Simulation summary

At the hybrid DFT (HSE06) level, KRuF2Cl2 [P4/mmm] shows a net magnetic moment μ of 0.2 μ_B/atom. At the PET-MAD-S 1.6+D3(BJ) (machine-learned potential) level, CBrN [I4mm] shows an average volume per atom of 26 Å^3/atom. According to hybrid DFT (HSE06), MoSi2-type Cr₂Al (uniaxial strain ε = +1% along [001]) has an average volume per atom of 12 Å^3/atom. According to AM05, InGa₃AsP₃ [Amm2] has an average volume per atom of 22 Å^3/atom. At the r2SCAN+rVV10 level, TiCl₂ [Fmm2] (+0.5% (010) biaxial strain) (remark: doubtful) shows an electron effective mass of 1.19 m0. At the DFT (r2SCAN) level, HfIr [P4/mmm] shows a Debye temperature from elastic constants of 260.4 K. According to SevenNet-l3i5 (machine-learned potential), ZrNbCoSi₂ [I4̄m2] has an average volume per atom of 16 Å^3/atom. At the DFT (r2SCAN) level, NiNb₂O₆ [P4₂/mnm] shows a formation energy of -2.5 eV per atom. According to MACE-MPA-0 (machine-learned potential), V₄MoIr₅ [P4/mmm] has a compression modulus of 269 GPa. According to HSE12s, EuSrTi₂O₆ [I4̄2m] (under 2 GPa pressure) has a net magnetic moment μ of 0.7 μ_B/atom. At the DFT (r2SCAN) level, Al₅As₄P [I4̄] shows a compression modulus of 79 GPa. According to DFT (LDA), ReTi2S2Se4 [P3m1] has a D(E) averaged from about 0.2 eV below to about 0.2 eV above EF of 0.417 states/eV per atom. At the mBJ level, Au2ScAsSe4 [I-4] shows a calculated lowest direct band-gap energy E_dir of 1.119 eV. At the DFT-PBEsol level, InGaMgO4 [R3m] shows an elastic constant C33 of 238.4 GPa, an elastic constant C44 of 67.16 GPa, a Poisson's ratio (Voigt–Reuss–Hill average) of 0.330, a speed of sound (longitudinal, polycrystalline) of 6.587 km/s, an aggregate shear-wave velocity VS of 3.318 km/s and a Debye temperature from elastic constants of 488.5 K. According to DFT-PBEsol, Cu₂TlBSe₄ [Ama2] has a formation energy of -0.1 eV per atom. At the DFT-PBEsol level, A15 V₃Sb [Pm3̄n] (remark: doubtful: the average over energy may be far from the value at the Fermi level itself, and can even change the other way) shows a D(E) averaged from about 0.2 eV below to about 0.2 eV above EF of 0.623 states/eV per atom. According to DFT-PBEsol, NbRuFeIn [F4̄3m] has an average volume per atom of 15 Å^3/atom. At the SOGGA level, Al₂SbBi [R3̄m] shows a D(E) averaged from about 0.2 eV below to about 0.2 eV above EF of 0.509 states/eV per atom and a mean Fermi speed of 8.392 10⁵ m/s. At the DFT-PBEsol level, HfFeBC [P4/nmm] (+4.5% (001) biaxial strain) (remark: not the ground state) shows an average volume per atom of 11 Å^3/atom. As measured, unstrained CuMnO2 (C2/m) has a volume of 11.38 Å³/atom (diffraction). At the DFT-PBEsol level, CuMnO₂ [P1̄] (uniaxial strain ε = -0.5% along [100]) shows an average volume per atom of 11 Å^3/atom. At the DFT (r2SCAN) level, Na₃K₃Zn₂NiO₆ [P31m] shows an average volume per atom of 20 Å^3/atom. According to DFT (r2SCAN), monoclinic Ba₂BiTaO₆ (-1.5% (010) biaxial strain) has an average volume per atom of 16 Å^3/atom. At the MACE-MPA-0 (machine-learned potential) level, SrVS₃ [Pm3̄m] (constrained to the SrSiS₃ lattice) shows a Voigt–Reuss–Hill shear modulus of 16.02 GPa, an E_VRH of 44.44 GPa, an elastic constant C11 of 84.76 GPa, an elastic constant C12 of 56.30 GPa, an elastic constant C44 of 17.33 GPa and a Poisson's ratio (Voigt–Reuss–Hill average) of 0.387. At the TM level, Co₄N [Pm3̄m] shows an average volume per atom of 10 Å^3/atom.